First-principles data

compound & symmetry & system & theory & remark & atomic volume [Å3/atom] & measured \\
\hline
Zn2MoO4 & C2/c & -1.2% uniaxial strain along [010] & PBEsol & - & 13.0 & - \\
intermetallic CaAg2Ga3 & No. 191 & - & r2SCAN & - & 19.1 & - \\
Sr6AlInO2 & Fm-3m & - & PET-MAD-S 1.6 (machine-learned potential) & - & 28.2 & - \\
zinc telluride (ZnTe) & No. 181 & biaxial ε∥ = -3%, (10-10) plane & SG4 & - & 24.1 & unstrained ZnTe (F-43m): volume = 28.08 Å³/atom (diffraction) \\
Ir3AgCu2 & P3m1 & - & r2SCAN & - & 14.0 & - \\
NaHSe & P4/nmm & - & LDA & - & 19.1 & - \\
intermetallic NbTa5Mo6 & No. 71 & P = 9 GPa & PBEsol & - & 15.8 & - \\
intermetallic ZrIr6Al & No. 123 & - & r2SCAN+SOC & - & 14.8 & - \\
Eu2AgAuAs2 & P-6m2 & +1% uniaxial strain along [1-100] & MACE-MPA-0 (machine-learned potential) & - & 24.3 & - \\
BSiPN4 & No. 146 & - & r2SCAN & - & 11.7 & - \\
Ga3PAsSb & No. 156 & under uniaxial strain of +1% in the [0001] direction & PBEsol & - & 23.8 & - \\
copper niobium oxide (CuNbO3) & No. 14 & biaxial ε∥ = -1%, (001) plane & r2SCAN & - & 11.0 & unstrained CuNbO3 (C2/m): volume = 13.54 Å³/atom (diffraction) \\
chromium copper germanide (Cr2Cu3Ge) & No. 194 & - & MS2 & not the ground state & 13.2 & - \\
MgHg2S2Se & No. 5 & - & rev-vdW-DF2 & - & 23.5 & - \\
intermetallic PtCd15 & No. 187 & - & PBEsol & - & 19.8 & - \\
lanthanum copper silver silicide (LaCuAg3Si2) & No. 38 & biaxial ε∥ = +3%, (001) plane & PET-OMat-S (machine-learned potential) & - & 18.9 & - \\